First-principles data

crystal  space group  method  bulk elastic modulus [GPa]  experimental value
Ba$_{2}$RbPO$_{3}$NF  No. 14  r2SCAN  66  -
GeNb$_{5}$WSeS$_{6}$  No. 6  r2SCAN  91  -
FeIn15P16  I-43m  r²SCAN+rVV10  71  -
Ni$_{2}$Cu$_{5}$Sn$_{4}$Sb$_{4}$ (nickel copper tin antimonide)  No. 164  r2SCAN  81  -
V-Ni-Zn compound V$_{3}$Ni$_{10}$Zn  No. 12  r2SCAN  226  -
Al$_{16}$Zn$_{8}$Li$_{16}$Se$_{37}$S$_{2}$  No. 1  r2SCAN  40  -
YCu$_{2}$O$_{4}$ (yttrium copper oxide)  No. 15  r²SCAN+U  173  -
O3-NaCoO2  R-3m  r²SCAN+U  159  -
hafnium(IV) nitride (Hf$_{3}$N$_{4}$)  No. 2  PBEsol  193  Hf3N4 (I-43d): bulk modulus = 227 GPa (powder, compression measurements)
TiO2  C2/m  r2SCAN  80  TiO2 (P42/mnm): bulk modulus = 213 GPa (Hill average of measured elastic constants)
Ba$_{6}$Ga$_{10}$Al$_{2}$O$_{25}$  No. 5  r2SCAN  76  -
copper dialuminide (CuAl$_{2}$)  No. 70  r2SCAN  113  CuAl2 (I4/mcm): bulk modulus = 117 GPa (powder, equation of state fit)
GeSeS  P21/c  r²SCAN+rVV10  16  -
AgNa$_{7}$Si$_{4}$O$_{12}$  No. 1  r2SCAN  72  -
Ga$_{2}$RuCoScY  No. 26  r2SCAN  101  -
BaCdO$_{2}$ (barium cadmium oxide)  No. 154  r2SCAN  75  -
GaSbTe  No. 62  r2SCAN  18  -
Mg2GeSe4  I-4  r²SCAN+rVV10  37  -
cadmoselite (cadmium selenide)  -  r²SCAN+rVV10  54  bulk modulus = 53 GPa (wurtzite)
ordered HgSn$_{0.5}$Si$_{0.5}$As$_{2}$  No. 82  r²SCAN+rVV10  64  -
Ta$_{8}$CaO$_{18}$F$_{6}$  No. 47  r2SCAN  97  -
Ir2Ga2Ge  Pbcn  r2SCAN  183  -
VSbO5  P2/c  r²SCAN+rVV10  152  -
Ca$_{3}$CdO$_{4}$ (calcium cadmium oxide)  No. 139  r²SCAN+rVV10  127  -
orthorhombic SnAg$_{3}$  -  r2SCAN  90  -
Mo3Te3S  R-3  r2SCAN  28  -
sodium digermanate (Na$_{2}$Ge$_{2}$O$_{5}$)  No. 46  r2SCAN  130  -
thorium titanate (ThTi$_{2}$O$_{6}$)  No. 162  r2SCAN  188  -
trirutile magnesium bismuthate  -  r2SCAN  142  -
BeCo$_{23}$O$_{24}$ (beryllium cobalt oxide)  No. 1  r²SCAN+U  146  -
BeAlGeN3  Cmc21  r2SCAN  206  -
Mg$_{3}$BeTe$_{4}$ (magnesium beryllium telluride)  No. 121  r2SCAN  42  -